TiTaNb2 (space group Fm-3m) was studied in DFT-PBE, where its volume per atom equals 17.9 A^3/atom. CsNa2Sb (space group Fm-3m) was studied in HSEsol, where its volume per atom equals 31.7 A^3/atom. Within r²SCAN+rVV10, Ne2Tl2Ca7O8 (space group P-3m1) is found to have a volume per atom of 16.1 A^3/atom. Within DFT-r2SCAN, the Ca-Ir-Be compound CaIr2Be2 (space group I4/mmm) is found to have a volume per atom of 15.9 A^3/atom. lithium indium ditelluride (space group P-4m2) was studied in DFT-PBE, where its volume per atom equals 33.8 A^3/atom. strontium iron oxide (Sr4FeO5) (space group P2_1/m) was studied in r²SCAN+U, where its volume per atom equals 16.4 A^3/atom. BaGeAs2 (space group I-42d) (treated as non-magnetic) was studied in DFT-PBE, where its volume per atom equals 29.1 A^3/atom. Experiment gives ZrO2 (P21/c) a volume of 11.74 Å³/atom (diffraction). zirconium oxide (space group P4_2/m) was studied in DFT-PBE, where its volume per atom equals 20.4 A^3/atom.